DFT results

crystal  space group  experiment  theory  shear modulus [GPa]  Young's modulus [GPa]  Poisson ratio  density [g/cm³]  hydrostatic bulk modulus [GPa]  universal anisotropy index
CeCoSi2  Cmcm  -  DFT (r2SCAN)  72.5  181  0.25  6.38  117  0.25
HfNbInC  P-3m1  -  DFT (r2SCAN)  106  258  0.22  9.92  154  0.02
Hf4MoPd3  P4/mmm  -  DFT (r2SCAN)  40.8  113  0.38  12.9  161  0.18
SrCuSeF  P4/nmm  -  DFT (r2SCAN)  28.5  74.9  0.31  5.70  65.9  0.50
Mg2PdAg  P4/mmm  -  DFT (r2SCAN)  31.6  84.2  0.33  6.46  83.1  2.8
TaWB2  Pmc2_1  Ta0.5W0.5B (alloy, Cmcm): bulk modulus = 337 GPa (radial X-ray diffraction in a diamond-anvil cell)  DFT (r2SCAN)  202  502  0.25  14.9  329  0.17
Mn6Ga5  P6_3/mmc  -  DFT (r2SCAN)  62.8  151  0.20  6.94  83.2  0.02
VCrNiPt  Pmmm  -  DFT (r2SCAN)  110  274  0.25  11.4  179  0.83